Relaxed structures from a DFT study of interstitial Cr in As2Te3 (C2/m)

They can include metastable forms and reference structures, such as a clean host or a free molecule. Learned potentials proposed many of the starting structures, and made any amorphous part.

A periodic cell (As20CrTe30, charge +1, net moment 5 μB), relaxed in HSE06:
51
Lattice="-0.8559 0 9.9521 7.3066 -10.0542 0.0239 7.3066 10.0542 0.0239" pbc="T T T"
Cr 7.359 -4.022 0.093
Te 5.469 -6.017 0.323
Te 12.633 -0.033 0.368
Te 5.339 2.035 0.413
Te 5.322 5.991 0.411
Te 5.389 -1.89 0.459
As 2.782 1.918 1.35
As 2.86 -1.991 1.412
As 10.168 0.139 1.468
As 10.285 4.18 1.473
As 10.256 -4.08 1.62
Te 7.299 -8.079 2.482
Te 7.363 8.001 2.581
Te 7.516 4.069 2.679
Te 7.461 0.104 2.773
Te 7.301 -3.977 2.89
Te 3.571 -3.938 3.402
Te 10.908 -2.021 3.382
Te 3.417 0.013 3.441
Te 10.955 2.058 3.406
Te 3.457 3.992 3.416
As 0.895 0.002 4.022
As 8.246 -6.181 4.095
As 8.457 -1.874 4.213
As 8.477 2.101 4.209
As 8.37 6.092 4.155
As 5.319 -6.163 5.823
As 12.597 -0.085 5.82
As 5.373 5.993 5.823
As 5.524 -1.898 5.941
As 5.536 2.01 5.919
Te 3.019 2.017 6.529
Te 10.176 -4.066 6.594
Te 3.012 -1.961 6.559
Te 10.109 -0.012 6.611
Te 10.158 4.058 6.621
Te 6.302 -8.148 7.249
Te 6.449 -4.065 7.209
Te 6.256 7.999 7.312
Te 6.386 4.07 7.373
Te 6.46 0.057 7.489
As 3.516 -4.016 8.401
As 3.583 3.949 8.532
As 10.781 -2.204 8.588
As 3.68 0.038 8.619
As 10.866 1.829 8.556
Te 8.367 -6.167 9.528
Te 1.12 -0.022 9.538
Te 8.286 -1.963 9.642
Te 8.43 6.067 9.589
Te 8.415 2.059 9.668

A periodic cell (As20CrTe30, charge -3, net moment 1 μB), relaxed in HSE06:
51
Lattice="-0.8559 0 9.9521 7.3066 -10.0542 0.0239 7.3066 10.0542 0.0239" pbc="T T T"
Te 5.385 -6.054 0.333
Te 5.336 2.074 0.285
Te 5.548 -1.989 0.382
Te 12.765 0.061 0.409
Te 5.195 6.014 0.459
As 2.752 2.003 1.201
As 10.124 4.002 1.239
As 9.952 -4.072 1.285
As 3.067 -1.97 1.542
As 10.413 -0.092 1.802
Te 7.657 8.179 2.641
Te 7.053 -4.021 2.687
Te 7.531 4.023 2.732
Te 7.58 -0.003 2.798
Te 7.586 -7.854 2.875
Te 3.766 0.111 3.273
Te 3.645 -3.982 3.494
Te 11.403 -1.936 3.451
Te 11.024 2.05 3.488
Te 3.878 3.997 3.529
Cr 9.558 -3.816 3.781
As 1.308 0.083 4.131
As 8.441 6.127 4.134
As 8.509 2.041 4.212
As 7.719 -2.177 4.332
As 8.812 -6.17 4.589
As 12.24 -0.086 5.556
As 5.156 -2.096 5.729
As 5.287 5.978 5.812
As 5.457 -6.124 5.865
As 5.361 2.042 5.854
Te 10.063 -3.932 6.514
Te 2.898 1.891 6.583
Te 10.261 4.041 6.61
Te 2.696 -2.011 6.723
Te 9.918 -0.02 6.74
Te 6.183 8.15 7.057
Te 6.347 -8.18 7.23
Te 6.341 -3.961 7.233
Te 6.24 -0.136 7.225
Te 6.312 4.063 7.353
As 3.613 -0.107 8.505
As 10.85 1.973 8.495
As 3.489 3.943 8.559
As 3.704 -4.019 8.656
As 10.934 -1.908 8.774
Te 8.201 -6.297 9.283
Te 1.101 -0.049 9.63
Te 8.401 2.012 9.636
Te 8.46 6.082 9.653
Te 8.428 -1.933 9.79

A periodic cell (As20CrTe30, charge -4), relaxed in HSE06:
51
Lattice="-0.8559 0 9.9521 7.3066 -10.0542 0.0239 7.3066 10.0542 0.0239" pbc="T T T"
Te 5.613 -1.989 0.27
Te 5.6 -6.103 0.391
Te 5.421 1.923 0.365
Te 12.519 0.026 0.514
Te 4.444 6.035 0.854
As 2.862 -2.119 1.342
As 2.841 1.751 1.274
As 9.154 -4.306 1.38
As 10.064 4.053 1.55
Cr 7.915 -2.151 1.623
As 9.426 -0.254 1.904
Te 7.55 8.007 2.198
Te 7.578 3.985 2.525
Te 7.422 -8.074 2.639
Te 7.122 0.028 2.966
Te 6.452 -3.788 3.211
Te 3.461 0.052 3.306
Te 4.42 4.061 3.438
Te 3.22 -3.936 3.492
Te 11.689 -1.981 3.627
Te 11.306 2.05 3.555
As 9.231 -5.184 3.701
As 9.1 -2.646 3.835
As 0.915 -0.053 3.926
As 7.933 6.099 3.999
As 9.198 2.078 5.078
As 5.313 -6.257 5.582
As 5.892 -1.993 5.75
As 12.381 -0.159 5.657
As 5.365 2.354 5.732
As 5.142 6.135 5.809
Te 3.361 -1.881 6.25
Te 10.131 4.105 6.544
Te 9.873 -0.032 6.585
Te 2.86 2.096 6.601
Te 9.981 -4.107 6.718
Te 6.351 -8.108 7.124
Te 6.499 -4.186 7.178
Te 6.52 0.353 7.33
Te 6.133 8.097 7.286
Te 6.311 4.18 7.36
As 3.835 0.067 8.325
As 3.329 4.018 8.61
As 4.089 -4.102 8.693
As 10.848 1.947 8.839
As 10.611 -1.986 9.004
Te 7.983 -1.831 9.22
Te 8.035 -6.238 9.369
Te 1.195 -0.037 9.422
Te 8.629 5.982 9.572
Te 8.293 2.006 9.819

A periodic cell (As20CrTe30, charge -4, net moment 2 μB), relaxed in HSE06:
51
Lattice="-0.8559 0 9.9521 7.3066 -10.0542 0.0239 7.3066 10.0542 0.0239" pbc="T T T"
Te 5.587 -2.01 0.24
Te 5.669 -6.042 0.291
Te 5.332 1.922 0.407
Te 12.567 0.092 0.566
Te 4.43 5.987 0.885
As 9.182 -4.47 1.321
As 2.843 -2.106 1.3
As 2.804 1.734 1.317
As 10.046 4.243 1.437
Cr 7.828 -2.356 1.75
As 9.656 0.384 1.8
Te 7.526 8.03 2.123
Te 7.567 4.053 2.4
Te 7.342 -8.064 2.782
Te 7.283 0.063 2.886
Te 3.433 0.05 3.326
Te 6.419 -3.99 3.354
Te 3.198 -3.93 3.523
Te 11.142 1.957 3.495
Te 4.467 4.031 3.492
Te 11.73 -2.068 3.605
As 9.249 -5.201 3.689
As 9.181 -2.703 3.887
As 0.863 -0.096 3.928
As 7.892 6.134 3.926
As 9.106 1.989 5.101
As 12.335 -0.302 5.621
As 5.311 -6.404 5.664
As 5.31 2.312 5.682
As 5.876 -1.828 5.791
As 5.157 6.065 5.828
Te 3.335 -1.867 6.299
Te 10.18 3.979 6.548
Te 9.848 -0.094 6.583
Te 2.82 2.09 6.615
Te 10.006 -4.114 6.754
Te 6.316 -8.237 7.209
Te 6.592 -3.971 7.184
Te 6.128 8.056 7.313
Te 6.462 0.374 7.372
Te 6.271 4.09 7.369
As 3.788 0.105 8.354
As 4.245 -4.034 8.534
As 3.319 3.97 8.593
As 11.066 1.993 8.753
As 10.601 -1.976 9.093
Te 7.997 -6.322 9.27
Te 8.044 -1.643 9.363
Te 1.144 -0.067 9.468
Te 8.587 6.033 9.49
Te 8.331 2.145 9.761

A periodic cell (As20CrTe30, charge +3, net moment 3 μB), relaxed in DD-RSH-CAM:
51
Lattice="-0.8559 0 9.9521 7.3066 -10.0542 0.0239 7.3066 10.0542 0.0239" pbc="T T T"
Te 5.302 -2.008 0.307
Te 12.828 0.066 0.299
Te 5.518 5.964 0.275
Te 5.352 -5.855 0.377
Te 5.357 1.837 0.383
As 10.438 -4.34 1.344
As 10.442 0.319 1.344
As 2.765 1.909 1.324
As 10.07 4.119 1.347
As 2.785 -2.006 1.414
Cr 9.305 -2.011 1.956
Te 7.383 -8.038 2.612
Te 7.39 4.012 2.613
Te 7.381 8.042 2.695
Te 7.531 -3.787 3.192
Te 7.537 -0.233 3.196
Te 3.622 4.044 3.335
Te 3.508 -4.048 3.382
Te 3.502 0.027 3.387
Te 10.941 1.989 3.358
Te 11.445 -2.01 3.755
As 1.004 0.038 4.144
As 8.432 -6.082 4.175
As 8.447 2.062 4.181
As 8.318 5.992 4.168
As 8.995 -2.006 4.926
As 5.258 -6.024 5.729
As 5.106 -2.012 5.655
As 5.268 2.005 5.739
As 5.242 6.065 5.743
As 12.546 -0.029 5.763
Te 2.782 2.073 6.546
Te 2.648 -2.009 6.567
Te 10.084 3.956 6.582
Te 10.072 -4.064 6.688
Te 10.072 0.04 6.687
Te 6.171 -3.966 7.191
Te 6.181 -0.06 7.192
Te 6.229 -7.964 7.291
Te 6.242 3.945 7.299
Te 6.17 8.046 7.305
As 10.698 -2.013 8.437
As 3.517 -3.941 8.487
As 3.517 -0.074 8.485
As 3.747 3.8 8.628
As 11.053 2.227 8.661
Te 8.091 -2.016 9.235
Te 8.405 -6.006 9.63
Te 0.984 -0.021 9.575
Te 8.405 1.983 9.629
Te 8.296 6.052 9.605

A periodic cell (As20CrTe30, charge +2, net moment 4 μB), relaxed in DD-RSH-CAM:
51
Lattice="-0.8559 0 9.9521 7.3066 -10.0542 0.0239 7.3066 10.0542 0.0239" pbc="T T T"
Cr 7.309 -3.856 0.037
Te 5.442 -6.029 0.306
Te 5.359 2.059 0.342
Te 12.703 0.005 0.369
Te 5.386 5.983 0.375
Te 5.346 -1.838 0.492
As 10.105 -0.058 1.3
As 2.733 -2.038 1.389
As 10.247 4.157 1.438
As 2.872 1.878 1.454
As 10.209 -4.143 1.641
Te 7.483 -4.019 2.818
Te 7.551 0.151 2.759
Te 7.62 4.021 2.829
Te 7.484 7.999 2.783
Te 7.564 -8.027 2.984
Te 3.727 -3.937 3.342
Te 3.825 4.009 3.344
Te 10.946 -1.986 3.401
Te 3.647 -0.033 3.375
Te 11.183 2.04 3.526
As 8.445 -1.946 4.166
As 1.194 -0.077 4.29
As 8.629 2.036 4.314
As 8.578 6.053 4.301
As 8.848 -6.328 4.623
As 4.911 -6.33 5.377
As 12.554 -0.077 5.708
As 5.144 2.03 5.691
As 5.176 6.051 5.7
As 5.332 -1.944 5.849
Te 2.589 2.04 6.468
Te 2.826 -1.987 6.595
Te 10.103 -0.03 6.629
Te 10.026 -3.944 6.653
Te 9.934 4.014 6.653
Te 6.192 -8.03 7.014
Te 6.28 -4.022 7.203
Te 6.15 4.02 7.168
Te 6.261 7.997 7.222
Te 6.213 0.15 7.261
As 3.556 -4.134 8.36
As 10.877 1.875 8.542
As 11.017 -2.048 8.61
As 3.524 4.141 8.566
As 3.638 -0.055 8.695
Te 8.392 -1.841 9.502
Te 1.042 0.009 9.627
Te 8.374 5.985 9.625
Te 8.33 -6.04 9.693
Te 8.398 2.061 9.661

A periodic cell (As20CrTe30, charge +1, net moment 5 μB), relaxed in DD-RSH-CAM:
51
Lattice="-0.8559 0 9.9521 7.3066 -10.0542 0.0239 7.3066 10.0542 0.0239" pbc="T T T"
Te 5.401 -6.101 0.374
Te 5.37 -1.89 0.415
Te 12.688 0.007 0.387
Te 5.389 2.029 0.363
Te 5.379 6.014 0.396
As 2.826 -2.02 1.381
As 10.146 -0.002 1.411
As 2.882 1.932 1.442
As 10.214 -4.074 1.526
As 10.224 4.048 1.494
Te 7.464 -8.039 2.746
Te 7.467 0.054 2.707
Te 7.511 4.037 2.734
Te 7.45 8.02 2.696
Te 7.446 -4.048 2.906
Te 3.648 -3.984 3.385
Te 10.927 -2.003 3.42
Te 3.595 -0.005 3.413
Te 3.67 4.029 3.374
Te 10.984 2.05 3.466
As 8.456 -1.942 4.236
As 1.101 -0.034 4.183
As 8.485 2.027 4.231
As 8.472 6.051 4.224
As 8.534 -6.118 4.301
As 5.154 -6.14 5.645
As 5.322 -1.934 5.772
As 12.605 -0.045 5.802
As 5.317 2.025 5.802
As 5.301 6.039 5.792
Te 10.125 -4.001 6.623
Te 2.848 -1.989 6.583
Te 10.121 -0.019 6.612
Te 2.819 2.049 6.562
Te 10.045 4.037 6.65
Te 6.335 -4.068 7.022
Te 6.255 -8.041 7.199
Te 6.314 0.046 7.327
Te 6.273 4.038 7.3
Te 6.303 8.026 7.296
As 3.542 -4.072 8.466
As 3.56 4.036 8.534
As 10.955 -2.056 8.624
As 3.618 0.025 8.58
As 10.862 1.909 8.557
Te 8.361 -6.081 9.626
Te 8.404 -1.933 9.619
Te 1.075 0.017 9.606
Te 8.401 6.02 9.625
Te 8.368 2.02 9.661
Cr 6.406 -3.978 9.928

A periodic cell (As20CrTe30, net moment 4 μB), relaxed in DD-RSH-CAM:
51
Lattice="-0.8559 0 9.9521 7.3066 -10.0542 0.0239 7.3066 10.0542 0.0239" pbc="T T T"
Te 5.396 -6.074 0.336
Te 5.591 -2.031 0.288
Te 12.782 0.09 0.292
Te 5.404 2.071 0.382
Te 5.257 6.072 0.355
As 9.965 -3.964 1.145
As 10.141 3.971 1.304
As 2.885 1.912 1.435
As 3.048 -2.157 1.572
As 10.408 0.009 1.595
Te 7.54 0.083 2.652
Te 7.183 -4.046 2.765
Te 7.576 4.063 2.87
Te 7.88 7.956 2.855
Te 7.628 -8.25 3.036
Te 11.699 -1.824 3.209
Te 3.888 -4.072 3.447
Te 3.987 0.027 3.376
Te 11.046 2.045 3.45
Te 3.711 4.082 3.498
Cr 9.689 -3.532 3.923
As 8.533 1.985 4.248
As 7.666 -1.988 4.294
As 1.561 -0.147 4.41
As 8.741 5.918 4.424
As 8.71 -6.469 4.675
As 12.266 -0.1 5.412
As 5.128 -1.998 5.593
As 4.974 2.041 5.625
As 5.294 -6.019 5.734
As 5.089 5.999 5.752
Te 9.938 0.012 6.638
Te 2.461 1.989 6.604
Te 10.102 4.056 6.602
Te 9.913 -3.953 6.714
Te 2.643 -2.003 6.768
Te 6.106 0.09 7.048
Te 6.135 8.114 7.007
Te 6.237 -3.933 7.137
Te 6.219 -8.042 7.16
Te 6.115 3.99 7.184
As 10.877 -1.874 8.496
As 10.943 1.998 8.535
As 3.685 -4.053 8.559
As 3.627 -0.235 8.642
As 3.617 4.003 8.687
Te 8.381 -1.846 9.594
Te 8.385 2.038 9.646
Te 8.313 -6.09 9.687
Te 8.468 6.085 9.729
Te 1.119 -0.056 9.763

A periodic cell (As20CrTe30, charge -1, net moment 3 μB), relaxed in DD-RSH-CAM:
51
Lattice="-0.8559 0 9.9521 7.3066 -10.0542 0.0239 7.3066 10.0542 0.0239" pbc="T T T"
Te 5.403 -6.07 0.307
Te 5.533 -1.98 0.278
Te 12.774 0.069 0.334
Te 5.493 2.023 0.365
Te 5.369 6.049 0.371
As 10.107 -4.014 1.138
As 10.17 3.999 1.292
As 2.955 1.969 1.403
As 3.05 -2.041 1.499
As 10.377 -0.088 1.665
Te 7.025 -3.962 2.563
Te 7.571 0.067 2.752
Te 7.657 -8.09 2.903
Te 7.59 4.044 2.884
Te 7.777 8.068 2.85
Te 11.446 -1.93 3.352
Te 3.962 0.039 3.396
Te 3.834 -4.036 3.457
Te 11.096 2.009 3.485
Te 3.811 3.995 3.557
Cr 9.489 -3.783 3.868
As 7.57 -2.093 4.275
As 1.496 -0.025 4.325
As 8.601 2.015 4.321
As 8.67 6.017 4.372
As 8.699 -6.311 4.542
As 12.236 -0.054 5.479
As 5.077 -2.03 5.562
As 5.186 -6.065 5.701
As 5.086 2.017 5.717
As 5.169 5.991 5.775
Te 10.027 4.045 6.63
Te 10.006 -3.99 6.711
Te 9.91 -0.025 6.7
Te 2.651 1.986 6.714
Te 2.59 -1.98 6.764
Te 6.151 -8.089 7.11
Te 6.185 -3.976 7.095
Te 6.153 -0.056 7.111
Te 6.145 8.119 7.068
Te 6.224 4.008 7.222
As 3.674 -3.962 8.544
As 3.598 -0.082 8.511
As 10.957 -1.888 8.551
As 10.89 1.978 8.551
As 3.723 3.951 8.633
Te 8.429 -6.114 9.629
Te 8.416 -1.916 9.667
Te 1.12 0.008 9.726
Te 8.366 2.033 9.68
Te 8.452 6.098 9.745

A periodic cell (As20CrTe30, charge -2, net moment 4 μB), relaxed in DD-RSH-CAM:
51
Lattice="-0.8559 0 9.9521 7.3066 -10.0542 0.0239 7.3066 10.0542 0.0239" pbc="T T T"
Te 5.511 -2.094 0.264
Te 5.418 2.077 0.3
Te 5.475 -6.135 0.44
Te 5.119 6.118 0.436
Te 12.585 -0.049 0.476
Cr 7.864 -3.536 0.718
As 2.983 -2.161 1.336
As 10.003 0.113 1.264
As 2.916 1.851 1.375
As 10.254 3.996 1.426
As 10.05 -3.954 1.867
Te 7.191 0.12 2.435
Te 7.388 4.148 2.554
Te 7.512 -8.313 2.726
Te 7.563 7.918 2.672
Te 3.68 -4.143 3.431
Te 7.426 -4.092 3.397
Te 3.745 -0.133 3.405
Te 10.678 1.941 3.396
Te 10.619 -1.871 3.478
Te 3.643 3.954 3.549
As 8.142 2.034 3.991
As 8.127 -1.507 4.221
As 1.243 -0.197 4.174
As 8.475 5.943 4.172
As 8.438 -6.471 4.315
As 4.86 2.217 5.394
As 5.411 -1.893 5.754
As 5.241 6.141 5.784
As 5.595 -6.183 5.91
As 12.889 -0.066 5.977
Te 10.361 0.014 6.488
Te 10.044 -3.957 6.622
Te 2.945 -2.086 6.612
Te 10.373 3.917 6.553
Te 2.606 1.941 6.654
Te 6.227 0.173 7.042
Te 6.112 3.996 6.997
Te 6.437 -4.081 7.287
Te 6.438 -8.148 7.546
Te 6.362 7.92 7.465
As 3.728 -4.043 8.422
As 3.763 0.153 8.412
As 10.804 -2.003 8.547
As 11.006 2.007 8.613
As 3.435 4.181 8.629
Te 8.198 -1.629 9.151
Te 8.41 2.128 9.504
Te 8.506 5.976 9.526
Te 1.193 -0.101 9.632
Te 8.28 -6.162 9.728

A periodic cell (As20CrTe30, charge +4), relaxed in DD-RSH-CAM with forces of up to 0.14 eV/Å left:
51
Lattice="-0.8559 0 9.9521 7.3066 -10.0542 0.0239 7.3066 10.0542 0.0239" pbc="T T T"
Te 5.289 -2.062 0.25
Te 5.331 -5.921 0.341
Te 12.855 0.058 0.384
Te 5.494 6.054 0.388
Te 5.437 1.831 0.455
As 10.348 -4.177 1.349
As 10.412 0.228 1.339
As 2.784 -1.985 1.436
As 2.88 1.977 1.42
As 10.076 4.071 1.419
Cr 9.196 -1.93 1.901
Te 7.379 -8.038 2.585
Te 7.399 4.026 2.648
Te 7.273 -3.886 2.722
Te 7.371 8.05 2.735
Te 7.269 -0.084 2.757
Te 10.839 1.959 3.335
Te 3.542 -4.089 3.375
Te 3.533 0.028 3.439
Te 3.476 4.255 3.437
As 8.258 -5.998 4.122
Te 10.606 -2.093 4.151
As 1.03 0.04 4.151
As 8.336 2.007 4.151
As 8.355 6.017 4.195
As 7.851 -2.021 4.522
As 5.27 -6.034 5.714
As 5.154 -1.997 5.755
As 5.377 1.998 5.797
As 13.008 -0.021 5.858
As 5.545 5.981 5.91
Te 10.407 -0.116 6.298
Te 2.661 -1.976 6.585
Te 2.887 2.149 6.556
Te 10.104 3.864 6.561
Te 10.349 -4.145 6.768
Te 6.192 -4.012 7.201
Te 6.29 -0.062 7.25
Te 6.35 -7.955 7.326
Te 6.396 3.917 7.403
Te 6.48 8.015 7.451
As 3.46 -3.954 8.449
As 10.902 -2.105 8.504
As 3.626 -0.004 8.569
As 11.023 2.17 8.615
As 3.749 3.926 8.576
Te 8.277 -2.069 9.166
Te 8.454 -5.975 9.601
Te 8.425 1.922 9.594
Te 1.084 0.073 9.667
Te 8.296 6.076 9.663

A periodic cell (As20CrTe30, charge +4, net moment 4 μB), relaxed in DD-RSH-CAM:
51
Lattice="-0.8559 0 9.9521 7.3066 -10.0542 0.0239 7.3066 10.0542 0.0239" pbc="T T T"
Te 5.355 -5.89 0.346
Te 5.291 -2.079 0.255
Te 12.902 0.09 0.354
Te 5.488 6.022 0.389
Te 5.465 1.811 0.469
As 10.342 -4.301 1.321
As 10.491 0.349 1.339
As 2.775 -1.989 1.444
As 2.899 1.936 1.432
As 10.087 4.118 1.418
Cr 9.259 -1.892 1.814
Te 7.37 -8.053 2.603
Te 7.158 0.012 2.732
Te 7.401 4.036 2.658
Te 7.362 8.046 2.732
Te 7.205 -3.969 2.753
Te 3.537 -4.089 3.393
Te 10.847 2.017 3.357
Te 3.466 4.221 3.446
Te 3.531 0.008 3.457
As 8.229 -6.021 4.161
As 1.018 0.023 4.167
As 8.299 2.019 4.163
As 8.341 6.028 4.211
Te 10.568 -2.078 4.271
As 7.817 -2.009 4.457
As 5.289 -6.04 5.701
As 5.173 -1.998 5.741
As 5.386 2.012 5.774
As 13.005 -0.017 5.872
As 5.551 5.986 5.907
Te 10.402 -0.084 6.335
Te 2.892 2.137 6.541
Te 10.113 3.861 6.534
Te 2.68 -1.966 6.587
Te 10.372 -4.178 6.802
Te 6.203 -4.02 7.196
Te 6.291 -0.046 7.232
Te 6.36 -7.948 7.328
Te 6.393 3.912 7.402
Te 6.465 8.01 7.46
As 3.468 -3.941 8.451
As 10.889 -2.116 8.528
As 3.754 3.903 8.546
As 3.642 -0.028 8.568
As 11.034 2.229 8.602
Te 8.251 -2.089 9.106
Te 8.452 -6.073 9.585
Te 8.435 1.967 9.587
Te 1.091 0.061 9.665
Te 8.289 6.085 9.652

A periodic cell (As20CrTe30, charge -4), relaxed in DD-RSH-CAM:
51
Lattice="-0.8559 0 9.9521 7.3066 -10.0542 0.0239 7.3066 10.0542 0.0239" pbc="T T T"
Te 5.447 -6.022 0.371
Te 5.498 1.979 0.383
Te 5.482 -2.045 0.494
Te 12.825 -0.004 0.485
Te 5.596 6.006 0.555
Cr 10.915 -2.089 0.783
As 2.953 -2.058 1.276
As 2.926 1.904 1.376
As 10.137 0.144 1.526
As 10.184 4.012 1.474
As 10.049 -4.218 1.608
Te 7.421 8.018 2.613
Te 7.553 -8.041 2.702
Te 7.503 3.872 2.692
Te 7.684 -4.046 2.953
Te 7.718 0.164 2.977
Te 3.595 -0.018 3.41
Te 11.215 2.117 3.425
Te 3.516 -3.987 3.465
Te 11.201 -1.99 3.54
Te 3.808 3.952 3.501
As 1.097 -0.081 4.117
As 8.311 5.986 4.123
As 8.665 -6.279 4.352
As 8.693 -1.948 4.371
As 8.87 2.164 4.513
As 4.969 -6.104 5.515
As 4.965 2.162 5.564
As 12.435 0.028 5.704
As 5.187 6.073 5.724
As 5.477 -2.017 5.798
Te 9.918 0.189 6.49
Te 9.999 -4.109 6.618
Te 2.966 -1.993 6.568
Te 2.69 2.004 6.78
Te 9.989 4.068 6.763
Te 6.191 -7.955 7.089
Te 6.209 3.98 7.136
Te 6.358 -4.125 7.159
Te 6.362 0.091 7.206
Te 6.037 8.093 7.242
As 10.34 -2.033 8.275
As 3.752 -4.037 8.517
As 3.748 0.042 8.453
As 11.022 1.975 8.744
As 3.785 4.113 8.849
Te 7.836 -2.038 9.116
Te 1.184 0.027 9.541
Te 8.498 6.034 9.544
Te 8.402 -5.942 9.694
Te 8.407 1.946 9.675

A periodic cell (As20CrTe30, charge -4, net moment 4 μB), relaxed in DD-RSH-CAM with forces of up to 0.14 eV/Å left:
51
Lattice="-0.8559 0 9.9521 7.3066 -10.0542 0.0239 7.3066 10.0542 0.0239" pbc="T T T"
Te 5.38 -5.865 0.344
Te 5.374 1.842 0.331
Te 5.953 5.564 0.437
Te 5.101 -2.009 0.454
Te 13.239 0.471 0.492
Cr 12.08 -2.006 0.896
As 10.718 -4.229 1.321
As 10.696 0.229 1.331
As 2.866 2.063 1.433
As 2.49 -2.007 1.468
As 10.177 4.002 1.458
Te 7.532 -7.546 2.744
Te 7.875 -3.967 2.741
Te 7.872 -0.07 2.73
Te 7.522 3.53 2.742
Te 7.375 8.049 2.984
Te 3.341 -4.049 3.456
Te 3.346 0.027 3.453
Te 11.296 2.07 3.482
Te 4.01 3.953 3.455
Te 11.345 -2.006 3.746
As 0.83 0.368 4.113
As 8.121 5.68 4.13
As 8.766 -2.017 4.257
As 8.854 -5.824 4.413
As 8.826 1.805 4.403
As 4.919 1.919 5.444
As 4.947 -5.964 5.465
As 5.204 -2.015 5.773
As 5.271 6.038 5.814
As 12.565 -0.031 5.852
Te 2.669 -2.021 6.545
Te 2.573 2.067 6.604
Te 9.903 3.96 6.636
Te 10.087 -4.103 6.671
Te 10.077 0.065 6.708
Te 6.209 -7.773 7.044
Te 6.203 3.746 7.019
Te 6.194 -4.017 7.202
Te 6.191 -0.01 7.195
Te 6.097 8.038 7.407
As 11.055 2.213 8.494
As 3.755 3.814 8.45
As 3.525 -3.922 8.567
As 3.524 -0.101 8.572
As 9.843 -2.017 8.717
Te 7.376 -2.009 9.354
Te 8.553 -5.872 9.631
Te 1.004 0.081 9.604
Te 8.537 1.867 9.637
Te 8.317 5.949 9.629

A periodic cell (As20CrTe30, charge +4, net moment 4 μB), relaxed in DD-RSH-CAM with forces of up to 0.12 eV/Å left:
51
Lattice="-0.8559 0 9.9521 7.3066 -10.0542 0.0239 7.3066 10.0542 0.0239" pbc="T T T"
Cr 7.307 -4.021 0.024
Te 5.369 -6.05 0.316
Te 5.386 -1.976 0.324
Te 5.405 1.998 0.348
Te 12.714 0.033 0.366
Te 5.435 6.045 0.373
As 2.826 -2.057 1.415
As 10.318 -4.013 1.54
As 10.195 0.087 1.479
As 2.885 1.906 1.455
As 10.12 4.049 1.46
Te 7.493 -8.073 2.688
Te 7.493 0.011 2.695
Te 7.502 4.007 2.71
Te 7.504 8.033 2.692
Te 7.383 -4.032 2.826
Te 3.619 -4.026 3.364
Te 3.619 -0.023 3.385
Te 10.934 2.016 3.42
Te 3.656 3.989 3.421
Te 10.959 -2.011 3.45
As 8.477 -6.109 4.213
As 8.47 -1.954 4.219
As 1.127 -0.02 4.198
As 8.441 2.006 4.234
As 8.459 6.03 4.235
As 5.282 -6.09 5.782
As 5.275 -1.937 5.787
As 12.627 0.003 5.793
As 5.32 2.033 5.773
As 5.307 6.036 5.766
Te 10.148 -4.016 6.64
Te 2.79 -1.977 6.557
Te 10.134 -0.014 6.605
Te 2.829 2.041 6.591
Te 10.101 4.018 6.578
Te 6.367 -4.011 7.176
Te 6.265 -8.053 7.302
Te 6.262 0.031 7.304
Te 6.256 4.029 7.307
Te 6.261 8.057 7.296
As 3.436 -4.03 8.463
As 3.57 0.107 8.523
As 10.871 1.92 8.549
As 10.953 -2.04 8.569
As 3.628 4.071 8.559
Te 1.049 0.014 9.631
Te 8.323 6.018 9.633
Te 8.374 -6.069 9.68
Te 8.393 -1.991 9.691
Te 8.354 1.973 9.663

A periodic cell (As20CrTe30, charge -2), relaxed in DD-RSH-CAM:
51
Lattice="-0.8559 0 9.9521 7.3066 -10.0542 0.0239 7.3066 10.0542 0.0239" pbc="T T T"
Te 5.419 -6.058 0.342
Te 5.507 -1.955 0.305
Te 12.751 0.047 0.319
Te 5.428 1.999 0.371
Te 5.158 6.023 0.511
As 9.921 -4.013 1.244
As 10.221 4.054 1.298
As 2.955 -2.075 1.461
As 10.304 0.164 1.497
As 2.935 1.842 1.459
Te 7.645 8.129 2.65
Te 6.922 -3.817 2.745
Te 7.444 4.006 2.696
Te 7.494 0.101 2.802
Te 7.646 -7.991 2.923
Te 11.481 -2.099 3.436
Te 3.791 -0.032 3.389
Te 11.013 2.023 3.421
Te 3.559 -4.028 3.494
Te 3.964 3.898 3.645
Cr 9.486 -3.874 3.734
As 8.518 2.092 4.25
As 8.348 6.038 4.194
As 7.891 -2.019 4.332
As 1.311 -0.002 4.269
As 8.807 -6.164 4.531
As 12.213 -0.391 5.382
As 5.652 -1.974 5.72
As 5.116 5.932 5.712
As 5.56 -6.043 5.796
As 5.043 2.126 5.762
Te 10.327 4.039 6.513
Te 9.933 -3.995 6.564
Te 2.856 -1.988 6.645
Te 9.95 -0.064 6.677
Te 2.617 1.973 6.736
Te 6.121 8.015 7.102
Te 6.316 -8.078 7.268
Te 6.447 -3.997 7.288
Te 6.348 0.001 7.312
Te 6.125 3.996 7.327
As 3.734 -3.854 8.495
As 3.622 -0.105 8.461
As 11.069 2.061 8.456
As 10.854 -1.912 8.575
As 3.551 3.917 8.698
Te 8.431 2.004 9.648
Te 8.466 6.059 9.608
Te 8.302 -1.958 9.654
Te 1.099 0 9.674
Te 8.274 -6.108 9.761
